First-principles data

At the HSE06+D3 level, a sheet of AlPS4 (C2/m) (1 layer) shows a calculated energy band gap of 3.39 eV.
At the hybrid DFT (HSE06) level, Cd<sub>5</sub>Se<sub>2</sub>STe<sub>2</sub> (Imm2) shows a calculated energy band gap of 1.12 eV.
According to r2SCAN+SOC, a (010)-oriented surface of lanthanum zinc silicide (La<sub>2</sub>ZnSi) (P2<sub>1</sub>/m) (8.2 Å thick film) has a calculated energy band gap of 0.00 eV.
According to hybrid DFT (HSE06), the (110) surface of FeCo2Ni (P4mm) (3.5 Å film) has a calculated energy band gap of 0.00 eV.
According to DFT-LDA, SnSSe (P6<sub>3</sub>mc) has a calculated energy band gap of 0.60 eV. As measured, SnSSe (alloy, P-3m1) has a band gap of 1.59 eV (nanostructure, diffuse reflectance).
According to r2SCAN0, monoclinic Y₂Ag₂SeSTe₂ (No. 8) has a calculated energy band gap of 3.26 eV.
At the HSE06+D3(BJ) level, Mg<sub>2</sub>SeI<sub>2</sub> (P-3m1) shows a calculated energy band gap of 3.34 eV.
At the hybrid DFT (HSE06) level, a (001)-oriented surface of Y-Au compound YAu<sub>3</sub> (Pmmn) (10.2 Å thick film) shows a calculated energy band gap of 0.00 eV.